DFT results

## SnHfS<sub>4</sub>, sheet
MACE-MPA-0 (machine-learned potential) results
mean 2D Young's modulus: 64.75 N/m

## BiSbS3, sheet
DFT (LDA) results
ionization potential (IP): 6.2 eV

## CdMn2ZnS4 (space group Pm)
DFT-PBE results
remark: not the ground state
calculated energy band gap: 0.5 eV

## CsCl-type ZnAg
DFT-PBE results
remark: without LO-TO splitting
highest phonon wavenumber at q = 0 (without LO–TO splitting): 146 cm-1

## rhombohedral SnGeSi<sub>6</sub> (space group R3m, No. 160)
DFT-PBE results
unit-cell edge length a: 7.987 Å
length of lattice vector c: 9.758 Å
density: 3.325 g/cm^3
⟨d<sub>NN</sub>⟩: 2.422 Å

## trigonal Al<sub>3</sub>CuIr (space group P3m1, No. 156)
PET-MAD-S 1.6 (machine-learned potential) results
volume per atom: 15 Å^3/atom

## trigonal Pb<sub>13</sub>Si<sub>3</sub> (space group P3m1, No. 156)
DFT-PBE results
calculated energy band gap: 0.0 eV

## orthorhombic Ti<sub>3</sub>NbO<sub>8</sub> (space group C222, No. 21)
SevenNet-0 (machine-learned potential) results
remark: without LO-TO splitting
highest phonon wavenumber at q = 0 (without LO–TO splitting): 664 cm-1

## Al2TeSe (space group R3m)
PET-OMat-S+D3(BJ) (machine-learned potential) results
B<sub>0</sub>: 27 GPa

## cubic barium zirconate (space group Pm-3m, No. 221), +1.5% (001) biaxial strain
rigid-ion Morse (force field) results
remark: without LO-TO splitting
highest phonon wavenumber at q = 0 (without LO–TO splitting): 841 cm-1
lab value: unstrained BaZrO3 (cubic perovskite, Pm-3m): highest zone-centre phonon = 520 cm⁻¹ (ceramic, IR spectroscopy)

## tetragonal SnSi<sub>4</sub>C<sub>5</sub> (space group I-4, No. 82)
DFT-PBEsol results
volume per atom: 11 Å^3/atom

## cubic ZrNiF<sub>6</sub> (space group Fm-3m, No. 225)
DFT-HSE06 results
largest local spin magnetic moment μ<sub>spin</sub>: 1.788 μB

## hexagonal zinc selenide (space group P6<sub>3</sub>/mmc, No. 194)
r2SCAN+D3(BJ) results
remark: doubtful: it includes the strain energy of another functional's geometry
relative energy vs. the sphalerite-type polymorph: 304.9 meV per atom

## monoclinic GeSiN<sub>2</sub>O (space group P2<sub>1</sub>, No. 4), +0.75% (100) biaxial strain
GW (G₀W₀@PBE) results
calculated energy band gap: 5.6 eV

## monoclinic Al<sub>5</sub>CuPt<sub>2</sub> (space group Pm, No. 6), +3% (010) biaxial strain
DFT-r2SCAN results
electronic density of states near the Fermi level (within about 0.2 eV): 0.312 states/eV per atom
E<sub>strained</sub> − E<sub>unstrained</sub>: 8.193 meV per atom
direction-averaged in-plane stress σ<sub>ip</sub> (positive for tension): 3.365 GPa

## rhombohedral NiCo<sub>2</sub>Fe<sub>2</sub> (space group R3m, No. 160)
LDA (VWN) results
magnetization M: 1.6 μB per atom

## Mo2SeS3, sheet, +1.6% biaxial strain in its plane
GFN1-xTB (tight binding) results
electron effective mass m*: 0.53 m_0

## V3Si (space group P63/mmc)
rSCAN results
magnetization M: 0.3 μB per atom

## trigonal Sn<sub>3</sub>Ge<sub>3</sub>Si<sub>2</sub> (space group P3m1, No. 156), -1% (11-20) biaxial strain
DFT-PBE results
electronic density of states near the Fermi level (within about 0.2 eV): 0.067 states/eV per atom

## tetragonal NbNO (space group I4<sub>1</sub>md, No. 109), -1.5% (001) biaxial strain
DFT-PBEsol results
unit-cell edge length a: 3.845 Å
length of lattice vector c: 10.42 Å
density: 5.302 g/cm^3
⟨d<sub>NN</sub>⟩: 1.936 Å
shortest Nb nearest-neighbour distance: 1.936 Å
longest Nb bond length in the first coordination shell: 2.035 Å

## hexagonal LiK<sub>2</sub>As (space group P6<sub>3</sub>/mmc, No. 194)
PET-MAD-S 1.6 (machine-learned potential) results
elastic tensor component C<sub>44</sub>: 13.91 GPa

## orthorhombic titanium monosilicide (space group Cmmm, No. 65), +1.6% strain applied along the [001] axis
DFT (LDA) results
electronic density of states near the Fermi level (within about 0.2 eV): 0.540 states/eV per atom
E<sub>strained</sub> − E<sub>unstrained</sub>: 1.979 meV per atom
uniaxial tensile stress (negative in compression): 2.936 GPa

## monoclinic SnVS<sub>4</sub> (space group C2/m, No. 12), +0.8% strain applied along the [001] axis
DFT (LDA) results
calculated energy band gap: 0.0 eV

## R8 Ge (space group R-3)
MACE-MPA-0 (machine-learned potential) results
isotropic shear modulus μ (Hill approximation): 31.34 GPa
VRH-averaged elastic modulus E: 81.13 GPa
total energy with respect to the P63/mmc structure: 132.9 meV per atom
VRH Poisson's ratio: 0.294
Vickers hardness (empirical model): 4.732 GPa
v<sub>L</sub> (polycrystal): 4.389 km/s
lab value: Ge (Fd-3m): shear modulus = 56.46 GPa, Young's modulus = 138 GPa, Poisson's ratio = 0.28, longitudinal speed of sound = 5.18 km/s (293 K); Ge (diamond, Fd-3m): Knoop hardness = 800 kgf/mm² (298 K)